With PBE+D3, we obtain for a 2D slab of monoclinic SbBr3 (C2/m) (2L) a computed smallest direct gap of 2.413 eV. With r²SCAN, we obtain for a sheet of PtSSe (P21/m) (2 layers) a computed smallest direct gap of 1.351 eV. With GGA-PBE, we obtain for the monoclinic Al2Ga2N3As(010) surface (Cm) (6.8 Å slab) a computed smallest direct gap of 1.332 eV. With PBE0@PBE, we obtain for trigonal CdMgSSe (P3m1) a computed smallest direct gap of 2.983 eV. With HSE06@PBE, we obtain for the (11-20) surface of Zn2SeTe (R3m) (8.3 Å film) a computed smallest direct gap of 2.616 eV. As measured, bulk ZnSe0.5Te0.5 (alloy, F-43m) has a band gap of 2.12 eV. With GGA-PBEsol, we obtain for the monoclinic Ga2O3(001) surface (11.3 Å slab) a computed smallest direct gap of 1.154 eV. In the lab, bulk Ga2O3 (β, C2/m) shows a smallest direct gap of 4.9 eV (ARPES). With PBE+D3(BJ), we obtain for a 2D slab of monoclinic GaIn3Te4 (Pm) (3L) a computed smallest direct gap of 0.694 eV. With HSE06@PBE, we obtain for the (110) surface of tetragonal BaO2 (I4/mmm) (16.0 Å film) (remark: doubtful: the cell, or its vacuum, may be too small for this result) a computed smallest direct gap of 3.828 eV. Calculations on the trigonal In2AlGa3N6(10-10) surface (P31m) (9.9 Å slab) with HSE06@PBE yield a computed smallest direct gap of 2.379 eV. Calculations on the (10-10) surface of NiAs-type MgTe (P63/mmc) (14.5 Å film) with HSE yield a computed smallest direct gap of 2.208 eV. In experiments on bulk MgTe (F-43m), the band gap is 3.5 eV (quoted in the Experimental column of Table 1). With GGA-PBEsol, we obtain for the orthorhombic HgZnMgTe3(100) surface (Imm2) (8.9 Å slab) a computed smallest direct gap of 1.325 eV. With DFT-LDA, we obtain for a 2D slab of 4H-SnS2 (3L) a computed smallest direct gap of 1.404 eV. As measured, bulk SnS2 (CdI2 type, P-3m1) has a smallest direct gap of 2.88 eV (single crystal, forbidden direct transitions, optical absorption). With GGA-PBE, we obtain for the alpha-GaLiO2(11-20) surface (R-3m) (8.7 Å slab) a computed smallest direct gap of 2.670 eV. In the lab, bulk GaLiO2 (Pna21) shows a band gap of 5.2 eV. With HSE06@PBE, we obtain for the alpha-AlLiO2(11-20) surface (4.2 Å slab) a computed smallest direct gap of 4.127 eV. With GGA-PBEsol, we obtain for orthorhombic SnSSe (Imma) a computed smallest direct gap of 0.269 eV. Calculations on a sheet of alpha-PbO (P4/nmm) (4 layers) with RPBE yield a computed smallest direct gap of 2.018 eV. Experiment gives bulk PbO (P4/nmm) a smallest direct gap of 2.84 eV (300 K, optical absorption). Calculations on the chalcopyrite AlCuS2(110) surface (5.7 Å slab) with GGA-PBE yield a computed smallest direct gap of 1.359 eV. As measured, bulk AlCuS2 (chalcopyrite, I-42d) has a band gap of 3.49 eV (direct). With GGA-PBEsol, we obtain for orthorhombic GaIn2P2As (Imm2) a computed smallest direct gap of 0.494 eV. Calculations on rhombohedral GaInS3 (R3c) with HSE06@PBE yield a computed smallest direct gap of 1.465 eV. When GaInS3 (P61) is measured, the band gap is 2.73 eV (imaging spectroscopic ellipsometry). Calculations on the trigonal Al2InP2As(11-20) surface (P3m1) (8.0 Å slab) with RPBE yield a computed smallest direct gap of 1.574 eV. With PBE+D3(BJ), we obtain for a 2D slab of monoclinic NbS2Cl2 (C2/m) (number of layers: 1) a computed smallest direct gap of 1.635 eV. Calculations on a 2D slab of orthorhombic PbI2 (Cmce) (number of layers: 1) with HSE06@PBE yield a computed smallest direct gap of 3.579 eV. Experimentally, PbI2 (R-3m) has a band gap of 2.8 eV (film, 2 layers, scanning tunnelling spectroscopy). Calculations on the cubic CsCl(110) surface (Pm-3m) (11.2 Å slab) with HSE06@PBE yield a computed smallest direct gap of 5.710 eV. In experiments on bulk CsCl (Pm-3m), the band gap is 8.0 eV. With HSE06@PBE, we obtain for the (110) surface of Li2GeO3 (Cmc21) (9.5 Å film) a computed smallest direct gap of 5.291 eV. In experiments on bulk Li2GeO3 (Cmc21), the optical gap is 6.0 eV.